Calculated properties

According to PBE, rock-salt rubidium bromide (ε$_{biax}$ = +3% in the (110) plane) has a m$_{e}$* of 0.39 m_0. According to AM05, Ni$_{2}$W$_{3}$ (Immm) has a mean atomic volume of 13.6 Å³/atom. At the PBE level, half-Heusler IrMnSb shows a D(E) averaged from about 0.2 eV below to about 0.2 eV above E$_{F}$ of 0.507 states/eV per atom, a mean Fermi velocity ⟨v$_{F}$⟩ of 4.107 10⁵ m/s, a spin polarization near the Fermi level of 45.79 %, a maximum spin magnetic moment on a single atom of 3.265 μB, a G$_{H}$ of 41.83 GPa and an E$_{Hill}$ of 113.0 GPa. At the PBE level, AgAuTi$_{6}$ (I4/mmm) shows a cell length a of 5.780 Å, a unit cell dimension c of 8.161 Å, a ρ$_{calc}$ of 7.212 g/cc and a mean nearest-neighbour (NN) spacing of 2.888 Å. At the PBE level, CaMoO$_{3}$ (Cmcm) (ε$_{biax}$ = -4.5% in the (001) plane) shows a D(E) averaged from about 0.2 eV below to about 0.2 eV above E$_{F}$ of 0.398 states/eV per atom. According to WC, Cu$_{2}$Mg (I4/mmm) (uniaxial strain ε = +1.5% along [100]) has a mean atomic volume of 13.7 Å³/atom. When unstrained Cu2Mg (Fd-3m) is measured, the volume is 14.42 Å³/atom (diffraction). According to SevenNet-l3i5 (machine-learned potential), cuprite-structure silver oxide (remark: without LO-TO splitting) has a highest phonon wavenumber at q = 0 (without LO–TO splitting) of 474 cm^-1. When it is measured, the highest zone-centre phonon is 540 cm⁻¹ (powder, 300 K, far-infrared absorption). According to HSE03, a nanosheet of CrSnTe$_{3}$ has a maximum spin magnetic moment on a single atom of 3.370 μB. According to WC, PdAu7 (Cmmm) (-3% uniaxial strain along [100], other dimensions held) has a computed VBM–CBM gap of 0.00 eV. At the LAK level, double perovskite Ba$_{2}$MgO$_{6}$Te shows a computed VBM–CBM gap of 2.97 eV. At the HSE06 level, cubic perovskite cesium lead fluoride shows a computed E$_{g}$ (direct) of 3.998 eV. At the PBEsol level, SrMgS2 (R-3m) shows a mean atomic volume of 21.7 Å³/atom. According to PET-OMat-S+D3(BJ) (machine-learned potential), AlAs$_{2}$Ga$_{5}$P$_{4}$ (Cm) (remark: without LO-TO splitting) has a highest phonon wavenumber at q = 0 (without LO–TO splitting) of 425 cm^-1. According to PET-OMat-S (machine-learned potential), beta-titanium (remark: doubtful: the cell is unstable against strain in DFT) has a G$_{H}$ of 13.35 GPa, an E$_{Hill}$ of 38.23 GPa, a C11 of 97.62 GPa, a C12 of 92.08 GPa, a C44 of 32.41 GPa and a VRH Poisson's ratio of 0.432. As measured, it has a shear modulus of 15.3 GPa (β (bcc), 1273 K, average computed from measured single-crystal constants). As measured, Ti (P63/mmc) has a Poisson's ratio of 0.34 (>99% pure). As measured, Ti (α (hcp), P63/mmc) has a Young's modulus of 107 GPa (298 K). According to SevenNet-l3i5 (machine-learned potential), Ni$_{3}$Zn (Pm-3m) has a mean atomic volume of 11.4 Å³/atom. At the PBE level, Sn3GeO8 (Pmm2) shows a mean atomic volume of 11.9 Å³/atom.